Calculations on a SnGeSTe(11-20) slab (R3m) (thickness t = 6.2 Å) with PBE (remark: doubtful: it includes the strain energy of another functional's geometry) yield a surface energy of 0.31 J/m2.
In the lab, Pt (Fm-3m) shows a volume of 15.09 Å³/atom (diffraction). Calculations on Pt with PBE yield a volume of 15.6 Å³/atom.
With PBE, we obtain for a Cu4Zn(110) slab (I4/m) (thickness t = 8.2 Å) a density of states within about 0.2 eV of the Fermi level of 0.320 states/eV per atom.
Calculations on a freestanding sheet of YBiO2Cl2 with PBE yield an ionization potential of 7.08 eV.
Calculations on GePb2 (I-4m2) with r2SCAN yield a density of states within about 0.2 eV of the Fermi level of 0.286 states/eV per atom.
With PET-OMAD-S (machine-learned potential), we obtain for TiNbSi4 (F222) a volume of 14.1 Å³/atom.
With PET-OMat-S (machine-learned potential), we obtain for Li6VBr8 (Fm-3m) a volume of 22.3 Å³/atom.
With r2SCAN, we obtain for Al replacing Ni in FeCo2Ni (Cmmm) (dopant: Al, 25%) a density of states within about 0.4 eV of the Fermi level of 0.869 states/eV per atom, a spin polarisation near the Fermi level of -65.88 %, a net spin moment of the cell of 27.34 μB and a largest spin moment on one atom of 2.916 μB.
Calculations on Cd4Mg3ZnSe3Te5 (Pm) with r2SCAN yield an electron effective mass of 0.14 m_e.
With r2SCAN+D3(BJ), we obtain for a freestanding sheet of Sb2S3 (R-3m) (3 monolayers) an ionization potential of 5.70 eV.
Calculations on neutral antisite As on the Mo sublattice (site 2 of 3) in NbMo3As4 (Pm) (-1% biaxial epitaxial strain on (001) (ordered-phase indexing), 32-atom simulation cell) with PBEsol yield a density of states within about 0.4 eV of the Fermi level of 0.537 states/eV per atom.
Calculations on Si3Ge2Sn (Cm) with PET-OMat-S (machine-learned potential) yield a bulk modulus of 65 GPa.
With PBE, we obtain for a neutral vacancy on the Co sublattice (site 2 of 3) in Fe6Co5Ni (Pmmm) (simulation box of 24 atoms) a mean outward shift of the defect site's first shell of neighbours of -0.103 Å and a largest shift of a host atom of 0.103 Å.
Calculations on a CuSi2P3(11-20) slab (P3m1) (thickness t = 3.8 Å) with LDA (remark: doubtful: it includes the strain energy of another functional's geometry) yield a surface energy of 0.73 J/m2.
When Te (P3121) is measured, the work function is 4.7 eV (polycrystal, preferred literature value). With PBEsol, we obtain for a trigonal Te(0001) slab (thickness t = 15.9 Å) a work function of 4.48 eV.
With rVV10, we obtain for a freestanding sheet of α-HfNBr (2 monolayers) an ionization potential of 6.17 eV.